First-principles data

HgB₂Se₂ (#166) by HSE06+D3 => average volume per atom 18.0 Å³/atom
AlBP₂ (#122) by DFT (r2SCAN) => average volume per atom 15.7 Å³/atom
CoPd2Ag (P-6m2) by DFT (r2SCAN) => average volume per atom 14.7 Å³/atom
Pb₂Bi₂Te₂Se₂S (#164) by HSE06+D3 => average volume per atom 28.8 Å³/atom
ordered Ge₀.₁Si₀.₉C (#25) by DFT (r2SCAN) => average volume per atom 10.5 Å³/atom
Al3SbTe3 (Amm2) by r2SCAN+rVV10 => average volume per atom 32.0 Å³/atom
ordered NaTa₀.₅Nb₀.₅O₂ (#187) by hybrid DFT (HSE06) => average volume per atom 10.9 Å³/atom
NaBaBr₃ (#63) by DFT (r2SCAN) => average volume per atom 32.2 Å³/atom
Zn₃Te₂S (#9) by r2SCANh => average volume per atom 25.3 Å³/atom
Ti2Ta2O9 (I41/amd) by DFT (r2SCAN) => average volume per atom 12.7 Å³/atom
Cs2Au3Br (P-3m1) by rev-vdW-DF2 => average volume per atom 35.7 Å³/atom
OsZnGaGe (#102) by DFT (r2SCAN) => average volume per atom 17.5 Å³/atom
Sn(SO₄)₂ (#147) by r2SCAN+rVV10 => average volume per atom 12.6 Å³/atom
Ge₃Sb₄Se₉S₃ (#161) by DFT (r2SCAN) => average volume per atom 26.9 Å³/atom
PbZrO₃ (#55), spin-restricted by hybrid DFT (HSE06) => average volume per atom 14.3 Å³/atom; vs measured: PbZrO3 (Pbam): volume = 14.27 Å³/atom (100 K, diffraction)
Tl₂Mo₄O₁₃ (#146) by r2SCAN+U => average volume per atom 15.3 Å³/atom
W₆OsPt (#200) by DFT (r2SCAN) => average volume per atom 15.6 Å³/atom
SrMn₂O₃ (#164) by r2SCAN+U => average volume per atom 12.8 Å³/atom
Ti₇B₁₀N₂ (#166) by DFT (r2SCAN) => average volume per atom 8.7 Å³/atom
BaPd2O4 (I41/a) by DFT (r2SCAN) => average volume per atom 14.6 Å³/atom
BaAgP₃ (#166) by DFT (LDA) => average volume per atom 24.2 Å³/atom
columbite-type NiV2O6 (Pbcn) by r2SCAN+U => average volume per atom 9.8 Å³/atom; vs measured: NiV2O6 (P-1): volume = 10.88 Å³/atom (diffraction)
ordered In₂Zr₀.₅Ti₀.₅Se₅ (#1) by r2SCAN+rVV10 => average volume per atom 26.1 Å³/atom
MgSiN2 (P41212) by DFT (r2SCAN) => average volume per atom 10.8 Å³/atom